Simulation summary

crystal & space group & system & theory & remark & result & experiment \\
\hline
Sb2SSeTe & R3m & +1.5% biaxial strain in the (0001) plane, other dimensions held & PBE+D3(BJ) & without LO-TO splitting & ω_max(Γ) 222 cm^-1 & - \\
trigonal HgCd2S2Se & P3m1 & - & PBEsol & - & ρ 6.042 g/cm3; nearest-neighbor distance averaged over all atoms 2.551 Å; cell length a 4.188 Å; lattice parameter c 10.28 Å; average nearest-neighbor distance at the 4-coordinate Hg site 2.606 Å & - \\
rhombohedral BaAl2PbO6 & R32 & - & MACE-MPA-0 (machine-learned potential) & - & V/N 11.7 Å^3/atom & - \\
LiNi2PbF9 & C2/c & - & PBE+U & - & cell length a 6.459 Å; b 13.51 Å; lattice parameter c 7.430 Å; conventional unit cell angle β 90.20 deg & - \\
cubic Fe3O4 & - & +0.8% biaxial strain in the (001) plane & PBEsol & - & V/N 10.2 Å^3/atom & unstrained Fe3O4 (Fd-3m): volume = 10.56 Å³/atom (diffraction) \\
trigonal ordered Hg0.5Zn0.5S & P3m1 & - & SevenNet-l3i5 (machine-learned potential) & - & G_VRH 18.78 GPa; Hill-averaged Young's modulus 50.73 GPa; elastic modulus C11 77.40 GPa; elastic modulus C12 45.64 GPa; elastic modulus C13 39.26 GPa; elastic modulus C33 109.8 GPa & - \\
hexagonal Hf3Ti2Ga3 & P63/mcm & -0.8% biaxial strain in the (0001) plane & PET-OMat-S (machine-learned potential) & - & V/N 18.1 Å^3/atom & - \\
hexagonal TiAl & P-6m2 & -3% biaxial strain in the (0001) plane & PBEsol & without LO-TO splitting & ω_max(Γ) 345 cm^-1 & - \\
monoclinic Pt2PdIrSi4 & Pm & - & PET-OMat-S (machine-learned potential) & - & formation energy per atom -0.67 eV atom⁻¹ & - \\
β-Fe2PO5 & I41/amd & +1% uniaxial strain along [110] & PBEsol & - & net magnetic moment μ 0.00 μB/atom & - \\
AuGaSeTe & R3m & - & PBE+D3(BJ) & - & formation energy per atom -0.09 eV atom⁻¹ & - \\
cubic In2O & Pn-3m & - & PBE & - & formation energy per atom -0.31 eV atom⁻¹ & - \\